C2H7O2N3 (P-1): calculated and measured properties

Volume
- calculated, PET-OMat-S+D3(BJ) (machine-learned potential): 7.906 Å³/atom
- calculated, r²SCAN+rVV10: 7.56 Å³/atom
- calculated, SevenNet-l3i5+D3(BJ) (machine-learned potential): 7.88 Å³/atom
- calculated, r²SCAN+D3(BJ): 7.646 Å³/atom
- calculated, MACE-MPA-0+D3(BJ) (machine-learned potential): 8.662 Å³/atom
- calculated, rVV10: 7.787 Å³/atom
- calculated, r²SCAN+D4: 7.681 Å³/atom
- calculated, HSE06+D3(BJ): 7.846 Å³/atom
- calculated, PET-OMAD-S+D3(BJ) (machine-learned potential): 7.556 Å³/atom
- calculated, HSE06+D3: 7.759 Å³/atom
- lab: 7.98 Å³/atom (293 K, diffraction)